Calculated properties

Formula & Symmetry & System & Method & Remark & Result & expt. \\
\hline
Cu$_{4}$InBi & P$\bar{6}$m2 & at 8 GPa & TPSS & - & electronic DOS in a window of about ±0.2 eV centered on the Fermi energy 0.308 states/eV per atom & - \\
AgInFe$_{2}$Te$_{4}$ & I$\bar{4}$2m & - & PBEsol & - & electronic DOS in a window of about ±0.2 eV centered on the Fermi energy 0.890 states/eV per atom; largest atomic spin magnetic moment 2.802 Bohr magnetons & - \\
AgIn & P$\bar{6}$m2 & - & PBE+D3(BJ) & - & electronic DOS in a window of about ±0.2 eV centered on the Fermi energy 0.284 states/eV per atom & - \\
Ni & Fm$\bar{3}$m & - & r²SCAN & - & electronic DOS in a window of about ±0.2 eV centered on the Fermi energy 1.275 states/eV per atom; Fermi velocity averaged over the Fermi surface 3.434 10⁵ m/s; DOS spin polarization near E$_{F}$ -77.56 %; largest atomic spin magnetic moment 0.737 Bohr magnetons & ordered moment 0.6 μB (for Ni, reduced to saturation at 0 K) \\
fluorite HfH$_{2}$ & - & - & WC & - & electronic DOS in a window of about ±0.2 eV centered on the Fermi energy 0.415 states/eV per atom; Fermi velocity averaged over the Fermi surface 2.805 10⁵ m/s & - \\
Mn6ZnGaN2 & Fm-3m & - & LDA & - & electronic DOS in a window of about ±0.2 eV centered on the Fermi energy 0.923 states/eV per atom; DOS spin polarization near E$_{F}$ -10.85 %; largest atomic spin magnetic moment 0.951 Bohr magnetons & - \\
CrFeCuIn & P4mm & - & PBEsol & not the ground state & electronic DOS in a window of about ±0.2 eV centered on the Fermi energy 0.918 states/eV per atom; Fermi velocity averaged over the Fermi surface 1.912 10⁵ m/s; DOS spin polarization near E$_{F}$ -30.06 %; largest atomic spin magnetic moment 2.735 Bohr magnetons & - \\
ZrTaC$_{2}$ & R$\bar{3}$m & - & r²SCAN & - & electronic DOS in a window of about ±0.2 eV centered on the Fermi energy 0.218 states/eV per atom & - \\
Fe$_{2}$IrPd$_{3}$Ni$_{2}$ & Pmmm & - & LDA & doubtful & electronic DOS in a window of about ±0.2 eV centered on the Fermi energy 1.201 states/eV per atom & - \\
LaScNiO$_{4}$ & I4mm & - & PBE & - & electronic DOS in a window of about ±0.2 eV centered on the Fermi energy 0.271 states/eV per atom; DOS spin polarization near E$_{F}$ -56.12 %; largest atomic spin magnetic moment 0.456 Bohr magnetons & - \\
HfTi$_{3}$Si$_{3}$Ge & Pm & +1% uniaxial strain along [001] & PBE & - & electronic DOS in a window of about ±0.2 eV centered on the Fermi energy 0.318 states/eV per atom; strain energy E$_{s}$ 0.754 meV atom⁻¹; stress along the uniaxial loading direction (positive for tension) 1.506 GPa & - \\
C15 ThRu$_{2}$ & - & - & LDA & - & electronic DOS in a window of about ±0.2 eV centered on the Fermi energy 1.182 states/eV per atom & - \\
Ba2RuTaO6 & P4/mmm & - & PBEsol & - & electronic DOS in a window of about ±0.2 eV centered on the Fermi energy 0.311 states/eV per atom; DOS spin polarization near E$_{F}$ -25.67 %; arithmetic mean of the Voigt and Reuss shear moduli 99.19 GPa; Hill-averaged Young's modulus 252.1 GPa; stiffness matrix element C11 336.1 GPa; stiffness matrix element C12 130.5 GPa & - \\
Ni$_{3}$Ag & Cmmm & - & PBEsol & - & electronic DOS in a window of about ±0.2 eV centered on the Fermi energy 1.457 states/eV per atom; Fermi velocity averaged over the Fermi surface 2.190 10⁵ m/s; DOS spin polarization near E$_{F}$ -72.48 %; largest atomic spin magnetic moment 0.538 Bohr magnetons & - \\
Ta$_{2}$W$_{3}$ & Fmmm & +2.4% biaxial strain in the (010) plane, other dimensions held & PBEsol & - & electronic DOS in a window of about ±0.2 eV centered on the Fermi energy 0.610 states/eV per atom; strain energy E$_{s}$ 33.63 meV atom⁻¹; mean in-plane stress σ$_{∥}$ (positive = tensile) 13.08 GPa & - \\
1T-PdTe$_{2}$ & - & +1% uniaxial strain along [1-100] & r²SCAN & - & electronic DOS in a window of about ±0.2 eV centered on the Fermi energy 0.463 states/eV per atom; strain energy E$_{s}$ 0.682 meV atom⁻¹; stress along the uniaxial loading direction (positive for tension) 0.840 GPa & - \\
TiTaSiGe & Pmm2 & - & r²SCAN & - & electronic DOS in a window of about ±0.2 eV centered on the Fermi energy 0.480 states/eV per atom & - \\
ZrMoSe$_{3}$Te & P3m1 & -1.6% biaxial strain in the (0001) plane & optB88-vdW & - & electronic DOS in a window of about ±0.2 eV centered on the Fermi energy 0.456 states/eV per atom; strain energy E$_{s}$ 5.131 meV atom⁻¹; mean in-plane stress σ$_{∥}$ (positive = tensile) -1.865 GPa & - \\
HfCoNiSi$_{2}$ & I$\bar{4}$m2 & -2.4% biaxial strain in the (001) plane, other dimensions held & PBEsol & - & electronic DOS in a window of about ±0.2 eV centered on the Fermi energy 0.673 states/eV per atom; strain energy E$_{s}$ 21.02 meV atom⁻¹; mean in-plane stress σ$_{∥}$ (positive = tensile) -11.40 GPa & - \\
NaYBi6 & P4/mmm & -3% biaxial strain in the (001) plane & PBE & - & electronic DOS in a window of about ±0.2 eV centered on the Fermi energy 0.494 states/eV per atom & - \\
RuCoSi$_{4}$ & R$\bar{3}$m & - & LDA & - & electronic DOS in a window of about ±0.2 eV centered on the Fermi energy 0.328 states/eV per atom & - \\
B2 AlPd & Pm-3m & -1.6% uniaxial strain along [110] & r²SCAN & - & electronic DOS in a window of about ±0.2 eV centered on the Fermi energy 0.296 states/eV per atom & - \\
cubic perovskite SrNbO$_{3}$ & Pm$\bar{3}$m & -2.25% biaxial strain in the (001) plane, other dimensions held & PBE & doubtful & electronic DOS in a window of about ±0.2 eV centered on the Fermi energy 0.234 states/eV per atom & - \\
NiAs-type PtSn & P6$_{3}$/mmc & -3% uniaxial strain along [11-20] & optB88-vdW & - & electronic DOS in a window of about ±0.2 eV centered on the Fermi energy 0.410 states/eV per atom; Fermi velocity averaged over the Fermi surface 8.931 10⁵ m/s; strain energy E$_{s}$ 5.595 meV atom⁻¹; stress along the uniaxial loading direction (positive for tension) -2.602 GPa & - \\